Computed values

## (100) IrRh2Zn surface in I-4m2, slab thickness = 3.8 Å
HSE06 results
near-Fermi-level density of states (DOS, window half-width ≈ 0.2 eV): 0.686 states/eV per atom

## α-molybdic anhydride
evGW0@r²SCAN results
theoretical maximum bandgap in the neighbourhood of the Fermi energy: 3.746 eV
theoretical energy of the lowest unoccupied state relative to the highest occupied state: 3.746 eV
experiment: band gap 3.03 eV (orthorhombic, powder, UV-vis diffuse reflectance)

## LaScH2I4 in C2/m
HSE06+D3 results
volume per atom: 27.3 A^3/atom

## GaAlO3 in R3c
r2SCAN results
lattice constant a: 4.879 Å
lattice parameter c: 13.19 Å
D_calc: 5.301 g/cm^3
average nearest-neighbor distance: 1.880 Å
mean interatomic distance between aluminum and its 6 nearest neighbouring atoms: 1.920 Å

## MnAlF5 in Cmcm, substitutional gallium on the aluminum site, substituted fraction x = 1/6
optPBE-vdW results
net μ_spin per cell: 30 Bohr magnetons
max. atomic spin moment ms: 4.588 Bohr magnetons

## (001) RbAgS3 surface in C2/c, slab thickness = 14.0 Å
HISS results
theoretical bandgap energy: 3.00 eV

## (010) Rb2AgTaS4 surface in Fddd, slab thickness = 13.5 Å
r2SCAN results
E_vac − E_CBM: 2.74 eV

## (010) In2Al3PAs4 surface in Cm, slab thickness = 8.2 Å
r²SCAN+SOC results
remark: doubtful: it includes the strain energy of another functional's geometry
surface energy γ: 0.74 J m⁻²

## CaSnO3 (calcium metastannate) in R-3, substitutional cadmium on the tin site, substituted fraction x = 1/6
r2SCAN results
lattice constant a: 5.546 Å
lattice parameter c: 15.34 Å
⟨dNN⟩ (dopant site, 6-fold coordination): 2.209 Å
ΔV/V (per-atom volumes): 1.123 %

## Hf5C4O in C2/m
MVS results
near-Fermi-level density of states (DOS, window half-width ≈ 0.4 eV): 0.187 states/eV per atom

## (010) Pb3S2Se surface in C2/c, slab thickness = 12.7 Å
LDA results
remark: doubtful: it includes the strain energy of another functional's geometry
surface energy γ: 0.58 J m⁻²

## Sc2TiZn6 in P6/mmm
optB88-vdW results
near-Fermi-level density of states (DOS, window half-width ≈ 0.2 eV): 0.719 states/eV per atom
spin polarization near EF: -11.17 %
max. atomic spin moment ms: 0.598 Bohr magnetons

## VTeSe4 in C2/m, sheet, 2L
HSEsol results
net spin moment: 0.17 μ_B/atom

## ZrMoS4 in P-3m1
LDA results
near-Fermi-level density of states (DOS, window half-width ≈ 0.4 eV): 0.240 states/eV per atom

## WMo2SnS8 in P3m1, neutral sulfur-site vacancy (site 3 of 8), vs. pure elements, 36 atoms/cell
HSE06 results
remark: doubtful: it includes the strain energy of another functional's geometry
E_form: -1.04 eV

## (11-20) Sn3Ge4C surface in P3m1, slab thickness = 4.0 Å
HSE06 results
remark: doubtful: it includes the strain energy of another functional's geometry
surface energy γ: 0.60 J m⁻²